Computed values

Cs-Mg-Cd-Sn compound Cs4MgCdSn2 (C2/m) by PET-MAD-S 1.6+D3(BJ) (machine-learned potential) => shear modulus (Hill average) 5.01 GPa, Young's modulus (Hill average) 13.00 GPa, Poisson's ratio (Hill average) 0.298, longitudinal speed of sound in a polycrystal 2.060 km/s, transverse speed of sound in a polycrystal 1.105 km/s, elastic Debye temperature 102.6 K
Ag3P11 (Cm), -2% biaxial strain in the (100) plane by GGA-PBEsol => volume 19.3 Å³ per atom [measured: unstrained Ag3P11 (Cm): volume = 20.31 Å³/atom (diffraction)]
AuBiOS (Cmme) by LAK (remark: doubtful: it includes the strain energy of another functional's geometry) => formation energy -0.73 eV per atom
In4AlP3Sb2 (Imm2), on the lattice of In4AlAs3Sb2 by r²SCAN => bulk modulus 44 GPa
Ti-Nb-Bi compound TiNbBi (P4/nmm) by r²SCAN => volume 19.7 Å³ per atom
Ba2SrInO (P4/mmm) by MACE-MPA-0 (machine-learned potential) (remark: without LO-TO splitting) => highest zone-center phonon frequency 188 cm⁻¹
Ti-Nb-Co-Al compound TiNb3Co7Al (R3m) by PET-OMat-S (machine-learned potential) => shear modulus (Hill average) 101.8 GPa, Young's modulus (Hill average) 259.0 GPa, elastic constant C11 346.0 GPa, elastic constant C12 115.1 GPa, elastic constant C13 111.8 GPa, elastic constant C33 333.3 GPa
Y3FeInS7 (yttrium iron indium sulfide) (P63), at the lattice parameters of La3FeInS7 by SCAN+rVV10 => density of states within about 0.4 eV of the Fermi level 0.260 states/eV per atom, spin polarisation near the Fermi level -99.99 %, largest spin moment on one atom 3.486 μB